crystal  symmetry  experiment  theory  computed Eg [eV]
SrSb2O6  C2/m  SrSb2O6 (P-31m): band gap 5.0 eV (powder, optical)  hybrid DFT (HSE06)  3.83